Calculated properties

crystal	space group	system	method	remark	result	measured
GdAg2	I4/mmm	-	r2SCAN+rVV10	in its own antiferromagnetic order	magnetic moment 0.0 μB/atom	-
Ta2AlC MAX phase	P63/mmc	-	SCAN	-	lattice constant a 3.062 Å; lattice constant c 13.857 Å	a = 3.075, c = 13.83 Å
monoclinic KEuPSe4	P2_1/m	cell and ions relaxed in r2SCAN+rVV10	r2SCAN+U, with Eu²⁺ and U = 5 eV	-	calculated band gap 1.4 eV	band gap = 1.88 eV
perovskite ErFeO3	-	-	PBE0	4f levels left out	calculated least direct gap 4.42 eV	ErFeO3 (Pnma): band gap = 2.1 eV (nanostructure)
orthorhombic EuGa2Se4	Fddd	-	PBE+D3	-	spin moment of Eu 6.83 μB	-
rock-salt NaF	Fm-3m	-	MACE-MPA-0 (a learned potential that was trained on PBE), at its own relaxed structure and not DFT's	-	formation energy -2.7 eV/atom	formation enthalpy = -575 kJ/mol (298 K)
monoclinic KBaB5O9	P2_1/c	with r2SCAN cell and atomic positions	G₀W₀@r2SCAN	-	calculated band gap 8.2 eV	-
blue vitriol (CuSO4·5H2O)	-	-	HSEsol	-	calculated band gap 4.5 eV	-